MgFeGeO4 (Pnma) was studied in harmonic phonons in HSE06 (with PBEsol+U's Born charges), where its highest Γ-point phonon frequency without LO-TO splitting (HSE06) equals 806 1/cm, its lowest HSE06 optical phonon frequency at Γ (negative if imaginary) equals 8 1/cm, its lowest phonon frequency at cell-doubling wavevectors (HSE06, negative if imaginary) equals -7 1/cm and its phonon ω_max (HSE06) equals 849 1/cm.
FeSb2O4 (P42/mbc) was studied in harmonic phonons in HSE06 (with PBEsol+U's Born charges), where its highest Γ-point phonon frequency without LO-TO splitting (HSE06) equals 748 1/cm, its HSE06 most negative phonon frequency (0 if no imaginary modes) equals -110 1/cm, its lowest HSE06 optical phonon frequency at Γ (negative if imaginary) equals -110 1/cm, its lowest phonon frequency at cell-doubling wavevectors (HSE06, negative if imaginary) equals -106 1/cm and its phonon ω_max (HSE06) equals 748 1/cm. As measured, it has a highest zone-centre phonon of 709 cm⁻¹ (polarised Raman).
orthorhombic bismuth ferrite was studied in harmonic phonons in HSE06 (as a correction to r²SCAN's, with PBEsol+U's Born charges), where its highest Γ-point phonon frequency without LO-TO splitting (HSE06) equals 632 1/cm, its HSE06 most negative phonon frequency (0 if no imaginary modes) equals -51 1/cm, its lowest HSE06 optical phonon frequency at Γ (negative if imaginary) equals -46 1/cm, its lowest phonon frequency at cell-doubling wavevectors (HSE06, negative if imaginary) equals -51 1/cm and its phonon ω_max (HSE06) equals 633 1/cm. Experimentally, BiFeO3 (rhombohedral R3c) has a highest zone-centre phonon of 525 cm⁻¹ (bulk sample, E mode, Raman spectroscopy).
Within harmonic phonons in HSE06 (as a correction to r²SCAN's), PoO2 (Fm-3m) is found to have a highest Γ-point phonon frequency without LO-TO splitting (HSE06) of 477 1/cm, a HSE06 most negative phonon frequency (0 if no imaginary modes) of -132 1/cm, a lowest HSE06 optical phonon frequency at Γ (negative if imaginary) of 23 1/cm, a minimum HSE06 phonon frequency at q-points that double the primitive cell (imaginary shown as negative) of -84.8 1/cm and a phonon ω_max (HSE06) of 572 1/cm.
Within harmonic phonons in HSE06 (as a correction to r²SCAN's), Sr5Cr5O14 (R-3m) is found to have a highest Γ-point phonon frequency without LO-TO splitting (HSE06) of 912 1/cm, a HSE06 most negative phonon frequency (0 if no imaginary modes) of -574 1/cm, a lowest HSE06 optical phonon frequency at Γ (negative if imaginary) of -119 1/cm, a lowest phonon frequency at cell-doubling wavevectors (HSE06, negative if imaginary) of -574 1/cm and a phonon ω_max (HSE06) of 962 1/cm.
CTGS (CTGS) was studied in harmonic phonons in HSE06 (as a correction to r²SCAN's), where its highest Γ-point phonon frequency without LO-TO splitting (HSE06) equals 1007 1/cm, its HSE06 most negative phonon frequency (0 if no imaginary modes) equals -31 1/cm, its lowest HSE06 optical phonon frequency at Γ (negative if imaginary) equals 48 1/cm, its lowest phonon frequency at cell-doubling wavevectors (HSE06, negative if imaginary) equals -25 1/cm and its phonon ω_max (HSE06) equals 1052 1/cm.